compound, space group, system, method, remark, calculated bandgap [eV], observed
SnSiO4, "P2, no. 3", +0.75% axial strain in the [010] direction, HSE06@PBE, -, 4.54, -
wurtzite CdO, "P63mc, no. 186", -1% biaxial strain parallel to (0001), PBEsol, -, 0.00, unstrained CdO (phase not stated): band gap 0.84 eV (low-temperature data where available)
WS2, P63/mmc, -, GW (G0W0@LDA), -, 1.25, "band gap 1.35 eV (2H, bulk)"
CdZn3O4, Pm, -, PBEsol, -, 0.25, "CdZn3O4 (alloy, P63mc): band gap 2.46 eV (film, near-band-edge luminescence)"
Ga4N3P, P-6m2, -, r²SCAN+D3(BJ), -, 0.52, -
MoAg, Cmmm, -2% biaxial strain in the (100) plane, RPBE, -, 0.00, -
MgAlPO5, "P21/c, no. 14", under +3.38% shear between [010] and [001], rev-vdW-DF2, -, 4.93, -
ZrSiC2, "P3m1, no. 156", -0.8% biaxial strain parallel to (0001), r2SCAN, -, 1.11, -
Ba2SnTiO6, "P4/mmm, no. 123", -, PBE, -, 1.92, -
BaTl2, "P63/mmc, no. 194", -, PBEsol+D3(BJ), -, 0.00, -
Pb2SnI6, "P-3m1, no. 164", +1.5% biaxial strain parallel to (0001), LDA, -, 1.77, -
SrTiO3, "Amm2, no. 38", -, GW (G0W0@PBE), -, 3.41, "SrTiO3 (cubic perovskite, Pm-3m): band gap 3.3 eV (indirect, approximate)"
Al3AsSb2, "P3m1, no. 156", -2% biaxial strain parallel to (10-10), PBEsol, -, 0.30, -
A15 Nb3Sb, -, -, RPBE, -, 0.00, "band gap 0 eV (a metal, no gap)"
Sr3Zr2O7, I4/mmm, -, PBEsol+U, -, 3.09, -
PdS2, -, two-dimensional (2D) nanosheet, GLLB-SC, -, 1.93, -
PbBiFeTiO6, Imm2, "+3% biaxial strain in the (001) plane, other dimensions held", r2SCAN, -, 1.61, -
Tl4ClBr3, Cmmm, -, HSE06@PBE, -, 2.64, -
GaBP2, "P-4m2, no. 115", lattice fixed to that of InBP2, HSE06, -, 0.91, -
CuPt-ordered InAlP2, R3m, -, PBE0@PBE, -, 2.68, "Al0.5In0.5P (alloy, F-43m): smallest direct gap 2.61 eV (film, 6e+17 carriers per cm³, p-type cladding layer in laser structure, photoreflectance)"
GeSe, -, two-dimensional (2D) nanosheet, PBEsol, -, 1.09, -
Cr2OSeI2, "Pmm2, no. 25", lattice fixed to that of Cr2OSI2, r²SCAN+rVV10, -, 0.36, -
Ba2AlTaO6, "P4/mmm, no. 123", -, PBE, doubtful, 0.90, -
In3GaSe3S, -, "sheet, -1.5% biaxial strain in its plane", HSE06@PBE, -, 2.69, -
SnGeO4, "P2/c, no. 13", -3.6% biaxial (100) strain at constant perpendicular cell length, B3LYP, -, 4.78, -
B2 AuZn, "Pm-3m, no. 221", under 8 GPa, r2SCAN, -, 0.00, "AuZn (CsCl type, Pm-3m) at ambient pressure: band gap 0 eV (a metal, no gap)"
InGa2AlS6, R3, -, PBEsol, -, 0.90, -
Co2CuAl, "P4/mmm, no. 123", -, PBEsol, -, 0.00, -
rock-salt KCl, -, -3.6% biaxial (001) strain at constant perpendicular cell length, PBE0@PBE, -, 7.35, "unstrained KCl (Fm-3m): band gap 8.7 eV (single crystal, direct)"
HfSi5N8, Pm, -, r2SCAN, -, 3.33, -
LaRu3SiSb, P-6m2, +0.8% uniaxial strain along [1-100], PBEsol, -, 0.00, -
Sn3ZnO4, "Pm-3m, no. 221", -, PBE, -, 0.00, -